Simulation summary

HSE06 run on NbGeO4 [I-4, #82], same cell size and shape as VGeO4 finished: computed Eg = 0.00 eV
HSE06 run on AlLiSe2 [I-42d, #122], same cell size and shape as LiGaSe2 finished: computed Eg = 4.00 eV [experimental value: unstrained AlLiSe2 (Pna21): band gap = 3.6 eV (powder, optical band gap)]
PBEsol run on pyrochlore Bi2Sn2O7 [Fd-3m], +2% biaxial strain in the (110) plane finished: computed Eg = 2.57 eV [experimental value: unstrained Bi2Sn2O7 (phase not stated): optical gap = 2.79 eV (powder, direct-transition Tauc plot, UV-vis diffuse reflectance)]
DD-r2SCANH run on C10H10O2S2 [C2/c, #15] finished: computed Eg = 6.35 eV
GW (G₀W₀@HSE06) run on Bi3S3O2 [I4/mmm, #139], external pressure of 2 GPa finished: computed Eg = 0.87 eV
LDA run on TiPt3S8 [P-3m1] (remark: doubtful: the gap is so narrow that the bands may be crossed or inverted) finished: computed Eg = 0.12 eV
r2SCAN run on PbCa3Se4 [Imma, #74] finished: computed Eg = 1.89 eV
DD-RSH-CAM run on LiGaCl4 [I-4], at 2 GPa finished: computed Eg = 8.22 eV
HSE06 run on ZnSnPb2S4 [P4/mmm, #123] finished: computed Eg = 0.54 eV
r2SCAN run on YGeNO2 [I212121, #24] finished: computed Eg = 1.30 eV
HSE06 run on SnSr2H8 [C2/m, #12], under biaxial strain of -2% in the (001) plane finished: computed Eg = 3.30 eV
HSE06+D3 run on Ga3AlTe3Se [Cm, #8], under biaxial strain of -1% in the (001) plane finished: computed Eg = 1.52 eV
rVV10 run on V2PtS6 [C2/m, #12], uniaxial strain ε = -2% along [010] finished: computed Eg = 0.00 eV
HSE06+D3(BJ) run on C5H5BrNO4Re [P-1, #2], external pressure of 2 GPa finished: computed Eg = 4.00 eV
M06-SX run on CdZnRb2As2 [P-4m2, #115], same cell size and shape as Cs2ZnCdAs2 finished: computed Eg = 0.31 eV
HSE06+D3(BJ) run on NaGaSSe [P3m1] finished: computed Eg = 0.00 eV